{"compound": "B3InP2As2", "space_group": "P1", "method": "PET-MAD-S 1.6 (machine-learned potential)", "mean atomic volume [Å3/atom]": 15.5}
{"compound": "In3AlO6", "space_group": "R3", "method": "AM05", "mean atomic volume [Å3/atom]": 11.8}
{"compound": "2H-WSe2", "space_group": "P63/mmc", "system": "neutral W-on-Se antisite, under +0.5% of biaxial strain in the (0001) plane, 24-atom cell", "method": "rev-vdW-DF2", "avg. 1NN radial relaxation around the defect (+ outward, − inward) [angstrom]": -0.115, "maximum host-atom displacement [angstrom]": 0.115}
{"compound": "InGa2AlO6", "space_group": "Cm", "system": "Zn substituting for Ga (4-fold site), 1 in 8", "method": "HSE06 hybrid DFT", "theoretical largest energy gap near the Fermi level [eV]": 2.834, "theoretical HOMO-LUMO energy gap ΔE_HL [eV]": 0.407, "net spin magnetic moment per cell [μB]": 1, "largest single-site spin moment (m_max) [μB]": 0.573}
{"compound": "(11-20)-oriented ZnSiN2 surface", "space_group": "R3m", "system": "7.6 Å thin film", "method": "GGA-PBE", "CBM depth below vacuum [eV]": 4.32}
{"compound": "hcp Au", "space_group": "P63/mmc", "system": "(0001) surface, 9.6 Å film", "experiment": "Au (fcc, Fm-3m): work function 5.26 eV (He I UPS)", "method": "GGA-PBE", "work function φ [eV]": 5.25}
{"compound": "Ti2CoNiSi2", "space_group": "Pmn21", "method": "GGA-PBE", "a-axis lattice constant [angstrom]": 3.669, "lattice parameter b [angstrom]": 6.151, "cell length c [angstrom]": 6.974, "density [g cm⁻³]": 5.687, "avg. NN distance r_NN [angstrom]": 2.391, "shortest nearest-neighbor distance [angstrom]": 2.289}
{"compound": "HfPt3Se4Te4", "space_group": "P3", "method": "rev-vdW-DF2", "theoretical HOMO-LUMO energy gap ΔE_HL [eV]": 0.000}
{"compound": "Nb5Se4", "space_group": "I4/m", "system": "neutral Nb vacancy (12-fold site), 27-atom host supercell, Se-rich regime", "method": "MACE-MPA-0 (machine-learned potential)", "ΔE_f [eV]": 0.82}
{"compound": "In2AlP2As", "space_group": "P3m1", "system": "(11-20) surface, 4.2 Å film", "method": "PW91", "CBM depth below vacuum [eV]": 3.51}
{"compound": "(001)-oriented InCl surface", "space_group": "Cmcm", "system": "15.8 Å thin film", "method": "GGA-PBEsol", "CBM depth below vacuum [eV]": 3.45}
{"compound": "(0001)-oriented Ti3Pb surface", "space_group": "P6_3/mmc", "system": "7.1 Å thin film", "method": "GGA-PBEsol", "avg. NN distance r_NN [angstrom]": 2.848, "slab thickness between the outermost nuclei [angstrom]": 5.400, "shortest nearest-neighbor distance [angstrom]": 2.817}
{"compound": "(100)-oriented CoNiSi2 surface", "space_group": "Pmn2_1", "system": "7.9 Å thin film", "method": "GGA-PBE", "surface energy [J m-2]": 2.00}
{"compound": "(001)-oriented B27 TiSi surface", "system": "9.9 Å thin film", "method": "r2SCAN+rVV10", "DOS near E_F (about ±0.2 eV) [states/eV per atom]": 0.772}
{"compound": "(010)-oriented Al3AsSb2 surface", "space_group": "Imm2", "system": "12.7 Å thin film", "method": "PET-OMat-S (machine-learned potential)", "surface energy [J m-2]": 0.54}
{"compound": "(110)-oriented fcc Cu surface", "system": "6.3 Å thin film", "experiment": "work function 4.7 eV (fcc, (110) face)", "method": "GGA-PBEsol", "work function φ [eV]": 4.45}